Calculations on monoclinic Mn2NbS6 in C2/m with r²SCAN+rVV10 yield a shear modulus of 20 GPa and a Young's modulus of 51 GPa. With HSE06, we obtain for La3LuSe6 in Pnnm a calculated least direct gap of 1.07 eV and a calculated band gap with spin-orbit coupling of 0.98 eV. Experimentally, it has a band gap of 1.26 eV (powder, diffuse reflectance). Calculations on triclinic Ca16MnO48V15 in P-1 with r²SCAN+U yield a largest atomic moment of 2.48 μB, a magnetisation of 0.16 T and a lead of parallel spins over the best other order of -6 meV per magnetic atom. Calculations on Hf3BN2 in Cmcm with PBEsol yield a density of 13.44 g/cm³, an energy above competing phases of 32 meV/atom and a states at Fermi level of 0.28 per eV per atom. With r²SCAN, we obtain for BaCa2Au4 in P-1 a density of 9.20 g/cm³, an energy above competing phases of 59 meV/atom, a cohesive energy of 3.61 eV/atom and a states at Fermi level of 0.39 per eV per atom. With GW (G0W0 from r²SCAN), we obtain for rock-salt NSc in Fm-3m a calculated band gap of 1.09 eV. In the lab, it shows a band gap of 0.9 eV. Calculations on Zr3GeO in Cmcm with r²SCAN yield a density of 7.17 g/cm³, an energy above competing phases of 27 meV/atom, a cohesive energy of 6.38 eV/atom and a states at Fermi level of 0.35 per eV per atom. Calculations on triclinic O48SbSr7W16 in P1 with r²SCAN+U yield an energy of formation of -2.38 eV/atom. With PBEsol, we obtain for orthorhombic CoGeNb in Pnma a density of 9.05 g/cm³, an energy above competing phases of 31 meV/atom and a states at Fermi level of 0.29 per eV per atom. With r²SCAN+rVV10, we obtain for Nb3B4 in Immm an energy of formation of -0.85 eV/atom. With r²SCAN, we obtain for Cu3Au-type MgPt3 a bulk modulus of 205 GPa. With r²SCAN+rVV10, we obtain for orthorhombic AgC4N4Ni in Cmcm a largest atomic moment of 0.54 μB, a magnetisation of 0.00 T and a lead of parallel spins over the best other order of -4 meV per magnetic atom. Calculations on orthorhombic CaO3Pb in Pnma with DD-r²SCANH with spin-orbit coupling yield an excess of the least direct gap over the band gap by DD-r2SCANH of 0.00 eV. Calculations on monoclinic Cu2Te3Ti (20-1) in C2/m with r²SCAN yield an adsorption energy of NH2 by r2SCAN of 0.31 eV. Calculations on the (100) surface of Ba2Zr3S8 in C2/m with r²SCAN+rVV10 yield a surface energy of 0.37 J/m2. Calculations on a neutral Cd vacancy in Cd3TeO6 in P21/c with r²SCAN yield a change of the net moment by a vacancy of 1.95 μB. With r²SCAN, we obtain for cubic La4Pb3 (321) in I-43d a surface energy of 0.90 J/m2. With r²SCAN+U, we obtain for triclinic Co8F4O16P3Sb in P1 a density of 4.56 g/cm³ and an energy above competing phases of 54 meV/atom. With r²SCAN+U, we obtain for orthorhombic Cs2Mn3S4 in Ibam a largest atomic moment of 4.30 μB, a magnetisation of 0.00 T and a lead of parallel spins over the best other order of -164 meV per magnetic atom. Calculations on triclinic CrNi24O72Sr23 in P1 with r²SCAN+U yield a density of 5.32 g/cm³ and an energy above competing phases of 46 meV/atom. With r²SCAN, we obtain for orthorhombic CuGa3Sr2 in Fmmm a largest atomic moment of 0.06 μB, a magnetisation of 0.00 T, a size of the spin polarisation at Fermi level of 0.00 % and a lead of parallel spins over the best other order of -7 meV per magnetic atom. With r²SCAN, we obtain for Au3HfTe4 in C2/m a calculated band gap of 0.00 eV. Calculations on orthorhombic CuTeY4 in Pnma with r²SCAN+rVV10 yield a volume of 26.4 Å³/atom. With r²SCAN, we obtain for MnNiSi in Pnma a mean energy of a set of vacancies of 1.62 eV. Calculations on rhombohedral HfN4UZr2 in R3m with r²SCAN yield a density of 10.82 g/cm³, an energy above competing phases of 17 meV/atom, a cohesive energy of 7.16 eV/atom and a states at Fermi level of 0.39 per eV per atom. Calculations on cubic AlTb3 (221) in Pm-3m with r²SCAN yield a work function of 2.96 eV. With r²SCAN, we obtain for hexagonal N37Nb36 in P-6m2 (spin-paired calculation) an energy of formation of -1.23 eV/atom. With r²SCAN, we obtain for cubic CuS4Se4Zr4 in F-43m a density of 4.93 g/cm³, an energy above competing phases of 12 meV/atom, a cohesive energy of 5.28 eV/atom and a states at Fermi level of 0.27 per eV per atom. Calculations on monoclinic Al2GaInO6 in C2/m with r²SCAN+rVV10 yield a net moment of 0.00 μB/atom. With DD-RSH-CAM with spin-orbit coupling, we obtain for tetragonal Cd4SSeTe2 in I-4 a calculated excess of the least direct gap over the band gap by DD-RSH-CAM of 0.00 eV. Calculations on monoclinic Ba3Ga3N5 in C2/c with r²SCAN yield a density of 5.99 g/cm³, an energy above competing phases of 8 meV/atom and a cohesive energy of 4.21 eV/atom. In experiments on it, the density is 6.004 g/cm³ (monoclinic, calculated from X-ray cell). With r²SCAN, we obtain for monoclinic NiSc2Si3 (001) in P2_1/m (remark: on (001), next to Sc and Si) a barrier to splitting gaseous H2 in r2SCAN of 0.371 eV, a barrier to splitting adsorbed H2 in r2SCAN of 0.54 eV, a transition-state energy for splitting H2 in r2SCAN of 0.37 eV and an energy of H2's fragments side by side in r2SCAN of -0.74 eV.